Computed values

Cu4Cl2IBr [I-4] by HSE06 => CBM effective mass 0.26 m₀
C₁₀H₁₀Br₄N₂Pt [C2/m, no. 12], lattice fixed to that of C₁₀H₁₀Cl₄N₂Pt by HSE06+D3(BJ) => calculated E_g^dir 1.926 eV
rhombohedral Sb₂Te₃ [R3̄m, no. 166], applied [11̄00]–[0001] shear of +1.12% by SCAN+rVV10 => calculated bandgap energy 0.0 eV [measured: unstrained Sb2Te3 (rhombohedral tetradymite-type, R-3m): band gap 0.26 eV (4.2 K, tunnelling spectroscopy)]
O [P42/mnm], at 8 GPa by sX-LDA => net magnetization 1.0 μ_B/atom
SrSbAsO₆ [P312, no. 149], applied [11̄00]–[0001] shear of +4.5% by SevenNet-l3i5 (machine-learned potential) => E_strained − E_unstrained 3.342 meV per atom, shear component of the stress tensor 1.693 GPa
Y3ZrO [Pm-3m] by HSE06 => V/N 23 Å3/atom
InBN₂ [R3m, no. 160] by SCAN => CBM effective mass 0.19 m₀
Na₂Hg₂GeSn [P6̄m2, no. 187] by LDA => heat of formation -0.3 eV atom⁻¹
TiMnFePt [F-43m], +1.5% biaxial strain in the (001) plane by r2SCAN (remark: doubtful) => average in-plane normal stress (+ tensile, − compressive) 2.362 GPa
Pt₃TeSSe₄ [P3m1, no. 156] by MN15-L => N(E) within ~0.2 eV of E_F 0.202 states/eV per atom
pyrite-type NiP₂ by PBEsol => bulk modulus 166 GPa
BaLa₂MnS₅ [I4/mcm, no. 140], alternating spin-up and spin-down (101) planes by r2SCAN => density 4.727 g/cm^3, average nearest-neighbour interatomic distance 2.636 Å
PbHfS₃ [R3̄c, no. 167] by RPA@r2SCAN => heat of formation -1.3 eV atom⁻¹
Sn₄SeS₃ [Pm, no. 6] by mBEEF => calculated bandgap energy 0.5 eV [measured: SnS0.75Se0.25 (alloy, orthorhombic, Pnma): smallest direct gap 1.2 eV (film, UV-Vis transmission)]
TaMo₄ [C2/m, no. 12] by MACE-MPA-0 (machine-learned potential) => V/N 16 Å3/atom
Ni₃Al₅ [C2/m, no. 12] by r2SCAN => d_min(Ni–first shell) 2.451 Å, largest Ni–ligand distance in the first coordination shell 2.808 Å
Pb₂CdSn₃S₆ [C2/m, no. 12] by PET-OMAD-S (machine-learned potential) => lowest optical phonon frequency at Γ (imaginary shown as negative) 28.19 1/cm
Ca₂ZrO₂Se₂ [I4/mmm, no. 139] by SevenNet-0 (machine-learned potential) => bulk modulus 82 GPa
CuPtNi2Al2 [Amm2] by EAM (force field) => V/N 13 Å3/atom
Au₂GeSe₃ [Cmc2₁, no. 36] by PET-MAD-S 1.6 (machine-learned potential) (remark: doubtful: it relaxed to a cell whose proportions differ from the given one's by over 8%) => lowest optical phonon frequency at Γ (imaginary shown as negative) 32.14 1/cm
YNiCu [Pmma, no. 51], (100) biaxial strain, ε_∥ = +2%, ε_⊥ = 0 by r2SCAN => N(E) within ~0.2 eV of E_F 0.623 states/eV per atom, E_strained − E_unstrained 8.463 meV per atom, average in-plane normal stress (+ tensile, − compressive) 3.631 GPa
MnCoTiSi2 [I-4m2] by r2SCAN (remark: doubtful) => bulk modulus 141 GPa
NbV₂Pb₆ [C222, no. 21] by revTPSS (remark: doubtful: it includes the strain energy of another functional's geometry) => heat of formation 0.4 eV atom⁻¹
ZrTe [I41md] by PBEsol => V/N 23 Å3/atom [measured: ZrTe (P-6m2): volume 23.68 Å³/atom (diffraction)]